DFT results

DFT-r2SCAN run on intermetallic CrCoIr2 (Cmcm, #63) finished: magnetization = 0.081 T, spin polarization P at the Fermi energy = -30 %
DFT-r2SCAN run on Ti3C2S (P6_3/mmc, #194) finished: N(E_F) = 0.22 per eV per atom
DFT-HSE06 run on boron nitride (P-6m2, #187) finished: calculated energy gap = 5.7 eV; vs observed: optical gap = 6.04 eV (deep-UV cryogenic micro-photoluminescence of the exciton)
DFT-r2SCAN run on NaYAs2O7 (C2, #5) finished: O 2p orbital occupancy per atom = 5.0, occupied O 2p band centre relative to the VBM = -1.88 eV
DFT-r2SCAN run on intermetallic HfZr2Ni2 (P4/mbm, #127) finished: reflectance at a wavelength of 450 nm = 51 %, reflectance at a wavelength of 550 nm = 57 %, reflectance at a wavelength of 633 nm = 60 %, reflectance at a wavelength of 650 nm = 62 %
DFT-r2SCAN run on intermetallic La2Ni2Zn15 (R-3m, #166) finished: shortest Zn–Zn distance = 2.48 Å, shortest Ni–Ni distance = 2.66 Å, minimum lanthanum–nickel bond distance d_min = 3.06 Å
r2SCAN+rVV10 shifted to the HSE06 gap run on radium lead selenide (RaPb4Se5) (Immm, #71) finished: n(0) = 3.47, optical permittivity ε_opt = 12.0, refractive index n (λ = 589 nm) = 4.47, birefringence Δn at long wavelengths = 0.126, birefringence at a wavelength of 589 nm = 0.436, threshold energy for direct absorption of 1 per micrometer = 1.61 eV
r2SCAN+rVV10 run on uranium tin selenide (USnSe3) (P2_1/m, #11) finished: mean Bader atomic volume of uranium = 20.2 Å³, mean Bader atomic volume of tin = 27.3 Å³, mean Bader atomic volume of selenium = 28.8 Å³
DFT-r2SCAN run on intermetallic Ca2CuGa (P2_1/m, #11) finished: width of the hyperbolic frequency range = 0.00 eV, avg. Im ε_inter for λ from 800 to 2500 nm = 36
DFT-r2SCAN run on barium palladium rhodium oxide (BaPd3Rh4O12) (Im-3, #204) finished: real part of the dielectric function at 633 nm = 8.2, optical dielectric constant (imaginary part, 633 nm) = 6.6
DFT-r2SCAN run on CaPdAs (I41md) finished: bulk modulus B_0 = 82 GPa
DFT-r2SCAN run on intermetallic Sc6NiIr5 (Cmmm, #65) finished: calculated energy gap = 0.0 eV
DFT-r2SCAN run on intermetallic Mg5HfIr6 (Cmmm, #65) finished: N(E_F) = 0.34 per eV per atom
DFT-r2SCAN run on intermetallic Hf3NiPd2Ga3 (P-6, #174) finished: mean Bader atomic volume of hafnium = 14.0 Å³, mean Bader atomic volume of nickel = 16.9 Å³, mean Bader atomic volume of palladium = 20.3 Å³, mean Bader atomic volume of gallium = 16.1 Å³
DFT-r2SCAN run on strontium yttrium gallium sulfide (SrYGaS4) (P2_1/m, #11) finished: E_hull = 83 meV atom⁻¹, atomisation energy per atom = 4.78 eV atom⁻¹, crystallographic density D_x = 3.74 g/cm³
r2SCAN+rVV10 run on manganese zirconium tin selenide (MnZrSnSe3) (Cmcm, #63) finished: N(E_F) including spin-orbit coupling = 0.22 per eV per atom